We ran PBE on FeSb in #194 and found that its cell volume per atom is 17.7 A^3/atom.

When ordered Si₀.₇₅Ge₀.₂₅O₂ in #5 is calculated with PBEsol, the cell volume per atom is 14.7 A^3/atom.

We ran PET-OMAD-S (machine-learned potential) on Cd₂HgZn₂Se₅ in #8 and found that its cell volume per atom is 25.8 A^3/atom.

We ran r2SCAN on Cd₄Zn₂TeS₅ in #5 and found that its cell volume per atom is 24.7 A^3/atom.

When C3Si3N8 in Pm is calculated with SevenNet-l3i5 (machine-learned potential), the cell volume per atom is 8.4 A^3/atom.

We ran PBEsol on VAlO₃ in #148 and found that its cell volume per atom is 9.2 A^3/atom.

We ran PBEsol on Ta₂O₅ in #65 and found that its cell volume per atom is 13.8 A^3/atom. Experiment gives Ta2O5 (Pmmm) a volume of 12.73 Å³/atom (diffraction).

We ran PBE on high-temperature tetragonal NbPO₅ and found that its cell volume per atom is 12.6 A^3/atom. Measurements on NbPO5 (P4/n) find a volume of 11.97 Å³/atom (298 K, diffraction).

When ordered Si₀.₂₅Ge₀.₇₅ in #115 is calculated with GFN1-xTB (tight binding), the cell volume per atom is 23.7 A^3/atom.

When HfTaTe₄ in #10 is calculated with r2SCAN+rVV10, the cell volume per atom is 28.9 A^3/atom.

We ran PET-OMat-S (machine-learned potential) on GaSb in I-4m2 and found that its cell volume per atom is 24.2 A^3/atom.

When InPN₂ in #156 is calculated with PBE+D3(BJ), the cell volume per atom is 13.9 A^3/atom.

When CsRbAs₂O₄ in #26 is calculated with PBEsol, the cell volume per atom is 21.0 A^3/atom.

We ran MACE-MPA-0+D3(BJ) (machine-learned potential) on AcOCl in P4/nmm and found that its cell volume per atom is 20.5 A^3/atom. Experiment gives it a volume of 21.31 Å³/atom (diffraction).

When Al2PCl in Pmn21 is calculated with PBE+D3(BJ), the cell volume per atom is 24.3 A^3/atom.

When AgCu₃O₂ in #166 is calculated with PBEsol+U+D3, the cell volume per atom is 13.7 A^3/atom.

We ran PBE on Li₄S₃O in #156 and found that its cell volume per atom is 14.6 A^3/atom.

We ran PBEsol on CaY₂Te₂Se₂ in #10 and found that its cell volume per atom is 30.5 A^3/atom.

When TiTaSi₄ in #22 is calculated with PBE, the cell volume per atom is 14.5 A^3/atom.

We ran PBEsol on MgZn₅S₃Te₃ in #157 and found that its cell volume per atom is 24.1 A^3/atom.

We ran LDA on Mg₄SnGeSi₂N₈ in #1 and found that its cell volume per atom is 11.6 A^3/atom.

We ran PBEsol on chalcopyrite CdGeAs₂ in #122 and found that its cell volume per atom is 25.0 A^3/atom.

We ran PBEsol on ZnSiP₂ in #160 and found that its cell volume per atom is 18.9 A^3/atom.

We ran MACE-MPA-0 (machine-learned potential) on ScAl₃O₆ in #146 and found that its cell volume per atom is 9.4 A^3/atom.